Calculated properties

CuTa2Se4 (Pmc21) by r2SCAN meta-GGA -> average volume per atom 20.7 Å³/atom
monoclinic CrO$_6$Ta$_2$ (P2$_1$/c), transition: Néel by r²SCAN+U fit to orders -> Néel temperature in the mean-field approximation from a fit to the energies of magnetic configurations 36 K, Weiss temperature θ from a fit to spin-configuration energies 13 K, spin-wave bandwidth (total-energy mapping method) 7 meV, magnon velocity from energy mapping 1.6 km/s [lab value: Curie-Weiss temperature = -30 K (from the magnetic susceptibility, on a powder)]
tetragonal BC$_2$P (I$\bar{4}$2d) by HSE06 hybrid DFT -> computed band gap 2.43 eV
hexagonal BiPo$_2$Tl (P6$_3$/mmc), start: r²SCAN by GW (G0W0@r²SCAN) -> computed band gap 0.49 eV
rhombohedral potassium dichloroargentate (KAgCl$_2$) (R$\bar{3}$m) by r²SCAN+rVV10 -> theoretical density 3.65 g/cm^3, cohesive energy 3.13 eV per atom
tetragonal O$_3$Tl$_2$V (I4mm) by r²SCAN+rVV10 -> theoretical density 8.18 g/cm^3, cohesive energy 4.71 eV per atom
AgAuSe (Pnma) by r²SCAN+rVV10 -> net magnetization 0.00 μ_B/atom
triclinic AgAu$_3$O$_4$ (P$\bar{1}$) by vdW-DF3-opt2 -> formation energy -0.19 eV per atom
triclinic Be$_2$Li$_5$N$_3$ (P$\bar{1}$) by r2SCAN meta-GGA -> theoretical density 1.74 g/cm^3, energy relative to the most stable decomposition products 62 meV/atom, cohesive energy 3.71 eV per atom
monoclinic Hf$_4$O$_{11}$V$_2$ (C2/m) by DFT (PBE) -> largest atomic magnetic moment 1.49 Bohr magnetons, saturation magnetization 0.20 T, magnitude of the spin polarisation P at the Fermi energy 100 %, energy of the lowest non-ferromagnetic order relative to the ferromagnetic state 0.0 meV per magnetic atom
trigonal OSr$_2$Te (P3$_1$21) by HSE06 hybrid DFT -> computed minimum direct band gap 3.30 eV, theoretical density 4.24 g/cm^3, energy relative to the most stable decomposition products 75 meV/atom
tetragonal CoF$_3$He (I4/mcm) by HSE06 hybrid DFT -> formation energy -1.77 eV per atom